{"compound": "half-Heusler ZrCoSb", "space_group": "F4̄3m", "system": "on the lattice of ZrCoBi", "method": "GGA-PBEsol", "calculated min. direct gap [eV]": 1.695}
{"compound": "LuF₃", "space_group": "P3̄m1", "system": "-3.6% uniaxial strain along [0001]", "method": "AM05", "calculated min. direct gap [eV]": 6.925}
{"compound": "Hf3ZrO8", "space_group": "P-42m", "method": "GW (G0W0 from PBE)", "calculated min. direct gap [eV]": 6.176}
{"compound": "LaScAl₂O₆", "space_group": "Fm3̄m", "method": "RPBE", "calculated min. direct gap [eV]": 1.736}
{"compound": "GeSi₂O₆", "space_group": "C222", "system": "at 6 GPa", "method": "r²SCAN+rVV10", "calculated min. direct gap [eV]": 5.187}
{"compound": "CdZrO₃", "space_group": "R3c", "system": "+1% biaxial strain in the (10-10) plane, other dimensions held", "method": "AM05", "calculated min. direct gap [eV]": 2.499}
{"compound": "SnMgO₂", "space_group": "P4mm", "system": "at 4 GPa", "method": "GLLB-SC", "calculated min. direct gap [eV]": 3.139}
{"compound": "InAl3O6", "space_group": "Cm", "method": "GGA-PBE", "calculated min. direct gap [eV]": 2.577}
{"compound": "ordered Hg₀.₂₅Zn₀.₇₅S", "space_group": "P4̄m2", "system": "-2.4% biaxial strain in the (001) plane", "method": "HSE06@PBE", "calculated min. direct gap [eV]": 2.244}
{"compound": "K₄CdP₂", "space_group": "R3̄m", "method": "GGA-PBE", "calculated min. direct gap [eV]": 1.158}
{"compound": "ordered MgSn₀.₅Ge₀.₅N₂", "space_group": "Pc", "system": "+2% uniaxial strain along [001]", "method": "HSE06@PBE", "calculated min. direct gap [eV]": 2.938}
{"compound": "CsLiH₄SO₅", "space_group": "Cm", "system": "+1.5% biaxial strain in the (001) plane", "method": "r²SCAN+rVV10", "calculated min. direct gap [eV]": 5.192}
{"compound": "Zn2STe", "space_group": "P3m1", "system": "-1.5% biaxial strain in the (11-20) plane", "method": "HSE06@PBE", "calculated min. direct gap [eV]": 1.060}
{"compound": "Na₃TaNb₂O₉", "space_group": "P3̄m1", "system": "at 5 GPa", "method": "HSE06@PBE", "calculated min. direct gap [eV]": 3.926}
{"compound": "WO₂", "space_group": "P6₃/mmc", "method": "optB88-vdW", "calculated min. direct gap [eV]": 1.469}
{"compound": "ordered Mg₀.₅Zn₀.₅HfO₃", "space_group": "R3", "system": "-2.4% biaxial strain in the (0001) plane, other dimensions held", "method": "PW91", "calculated min. direct gap [eV]": 4.869}
{"compound": "zinc blende AlN", "system": "-0.8% biaxial strain in the (001) plane", "measured": "AlN (F-43m): smallest direct gap = 5.93 eV (film, spectroscopic ellipsometry)", "method": "HSE", "calculated min. direct gap [eV]": 5.543}
{"compound": "Bi5AsSe3Te3", "space_group": "P3m1", "method": "HSE", "remark": "doubtful: the k-points may have missed a band edge, or a crossing of bands", "calculated min. direct gap [eV]": 0.411}
{"compound": "ordered In₀.₂₅Ga₀.₇₅Te", "space_group": "P3m1", "method": "GW (G0W0 from PBE)", "calculated min. direct gap [eV]": 1.155}
{"compound": "CuPt-ordered GaAlAs2", "space_group": "R3m", "system": "-2.25% uniaxial strain along [0001]", "method": "r²SCAN+rVV10", "calculated min. direct gap [eV]": 1.198}
{"compound": "ordered GaTe₀.₂₅Se₀.₅S₀.₂₅", "space_group": "P3m1", "method": "HSE06@PBE", "calculated min. direct gap [eV]": 0.959}
{"compound": "ordered W₀.₅Mo₀.₅S₀.₅Se₁.₅", "space_group": "P3m1", "method": "GGA-PBE", "calculated min. direct gap [eV]": 1.478}
{"compound": "Zn₃SeTe₂", "space_group": "P3m1", "method": "PBE+D3", "calculated min. direct gap [eV]": 0.589}
{"compound": "ScLuO₃", "space_group": "P3m1", "system": "+2.4% biaxial strain in the (0001) plane", "method": "HSE", "calculated min. direct gap [eV]": 5.778}